compound  space group  case  method  remark  highest optical phonon frequency at Γ [cm-1]  experimental value
ordered Na₀.₇₅Li₀.₂₅HS  No. 1  -  r²SCAN  without LO-TO splitting  2663  -
Pd₅Ni  No. 123  -  HSE  doubtful; without LO-TO splitting  232  -
silicon dioxide  No. 9  -  GGA-PBEsol  without LO-TO splitting  1231  SiO2 (P42/mnm): highest zone-centre phonon 966.2 cm⁻¹ (Raman)
In₂PbBr₂I₂  No. 12  -  GGA-PBEsol  without LO-TO splitting  116  -
Co₂CuSi₂  No. 127  -  GGA-PBEsol  without LO-TO splitting  475  -
hexagonal lanthana  -  -  GGA-PBEsol  without LO-TO splitting  439  highest zone-centre phonon 408 cm⁻¹ (single crystal, Raman spectroscopy)
MoTi  Pm-3m  -  DFT-LDA  without LO-TO splitting  253  -
rhombohedral perovskite potassium niobium oxide  -  -  GGA-PBEsol  without LO-TO splitting  568  highest zone-centre phonon 600 cm⁻¹ (A1(TO) frequency)
zinc blende magnesium selenide  No. 216  +2.25% (111) biaxial strain  PBEsol+D3  without LO-TO splitting  278  -
VNi  No. 11  uniaxially strained by +0.8% along [010]  HSE  without LO-TO splitting  302  -
GaAl2N3  Imm2  -0.75% uniaxial strain along [001]  GGA-PBEsol  without LO-TO splitting  721  -
ordered Hf₀.₅Ti₀.₅Se₃  No. 6  -  rVV10  without LO-TO splitting  297  -
Ti₃RuZn₄  No. 123  -  MACE-MPA-0 (machine-learned potential)  without LO-TO splitting  224  -
ordered CdS₀.₂Se₀.₈  No. 160  -  PET-OMAD-S (machine-learned potential)  without LO-TO splitting  272  -
HgZn4Te5  I-4m2  at 8 GPa  SevenNet-0 (machine-learned potential)  without LO-TO splitting  205  -
BaSr2Cd  I4/mmm  -  HSE  without LO-TO splitting  99  -
ordered Hf₀.₂₅Zr₀.₇₅F₂  No. 160  -  SevenNet-0+D3(BJ) (machine-learned potential)  without LO-TO splitting  506  -
Pb₃STe₂  No. 44  cell parameters taken from Hg₃STe₂  GGA-PBEsol  doubtful: the cells may differ in a second way, such as a distortion that only some of them made, so their differences needn't come from the stated change; without LO-TO splitting  238  -
Pt₂Al₃  No. 139  -  HSEsol  without LO-TO splitting  428  -
WSTe  R3m  -1% biaxial strain in the (0001) plane  r²SCAN+D3(BJ)  without LO-TO splitting  410  -
InBPSb  No. 11  -  PET-OMat-S (machine-learned potential)  without LO-TO splitting  831  -
Cr7Ge  Pm-3  -0.5% biaxial strain in the (001) plane  GGA-PBEsol  without LO-TO splitting  333  -
Cu3AsSe4  I-42m  +1.6% uniaxial strain along [001], other dimensions held  GGA-PBEsol  without LO-TO splitting  218  -
MgAgInSn  No. 156  -  GGA-PBEsol  without LO-TO splitting  201  -